Calculated properties

Compound  Space group  System  Theory  Remark  Atomic volume [A^3/atom]  lab value
CrTa4ZrB6  P2/m  -  HSE06  -  11.8  -
AuTlTe2  I-42d, tetragonal  -  PBEsol  -  33.6  -
RuNi5  Amm2, orthorhombic  biaxial ε∥ = +3.6%, (010) plane  PBEsol  -  11.5  -
Ru5Ir  Cmmm, orthorhombic  -  PBEsol  -  13.5  -
AgAu3O4  P1  -  SevenNet-0 (machine-learned potential)  -  16.7  -
ZrSe3 (zirconium triselenide)  Cmcm, orthorhombic  at 4.5 GPa  r2SCAN+D3(BJ)  -  22.2  ZrSe3 (P21/m) at ambient pressure: volume 23.74 Å³/atom (diffraction)
1T-TiSe2  P-3m1  -1.5% uniaxial strain along [1-100]  vdW-DF  -  24.3  unstrained TiSe2 (P-3m1): volume 21.80 Å³/atom (diffraction)
In3B3N4P2  Amm2, orthorhombic  -  r2SCAN+D3(BJ)  -  15.4  -
Ta3NbO10  Cm  -1.6% biaxial strain in the (001) plane  r2SCAN  -  13.6  -
KLiSn4Cl10  I422, tetragonal  -  r2SCAN  -  26.9  -
Al5N2PAs2  Imm2  -  r2SCAN  -  16.4  -
Fe8Co4PbGe3  P-43m  -  SevenNet-l3i5 (machine-learned potential)  -  12.4  -
AgPtCu2  P2/c  -1% biaxial strain in the (001) plane  r2SCAN  -  14.0  -
CuVO3  Im-3, cubic  -  PBEsol  -  9.4  -
chalcopyrite silver thiogallate  -  biaxial ε∥ = -1.6%, (110) plane  PBEsol  -  20.6  unstrained AgGaS2 (I-42d): volume 21.15 Å³/atom (diffraction)
YCuSTe  R-3m, rhombohedral  -  r2SCAN+rVV10  -  24.3  -
Cd4HgS4Te  Cm, monoclinic  biaxial ε∥ = -0.8%, (001) plane  HSE06  -  27.2  -
Pt2Co2GeSi3  Pm, monoclinic  -  PBEsol  -  13.3  -
Cs2KSnOF5  I4mm, tetragonal  -1.6% strain applied along the [110] axis  r2SCAN  -  19.5  -
CoOBr  Pmmn  -  LDA  -  14.7  -
PdNi6Ag3Sn2  P-3m1, trigonal  -  SevenNet-0 (machine-learned potential)  -  14.3  -
CuHg2TlSe4  Cm, monoclinic  -  PET-OMAD-S (machine-learned potential)  -  26.8  -
Sc5Sb4Se  I4/m, tetragonal  -  PET-OMat-S (machine-learned potential)  -  24.6  -
PbMn5S6  P3m1, trigonal  -  PBEsol  -  22.1  -
CaAgF4  I4/mcm, tetragonal  -  r2SCAN  -  13.7  -
Pb3Si13  R3m, rhombohedral  -  PET-OMAD-S (machine-learned potential)  -  23.1  -
MnFe3PtPd  Pmm2  -  PBEsol  doubtful  12.5  -
TaV5Rh2  P-4m2  +2% biaxial strain in the (001) plane  r2SCAN  -  14.5  -
ScFeAl2  Cmcm, orthorhombic  ferromagnetic (001) planes stacked antiferromagnetically  PBEsol  -  15.6  -
C7H10O5  P1, triclinic  -  rVV10  -  8.3  volume 8.71 Å³/atom (100 K, diffraction)
Sc4SeS4  C2/m  -  PBEsol  -  19.6  -
Sr3AsClBr2  P4/mmm  -  r2SCAN  -  34.1  -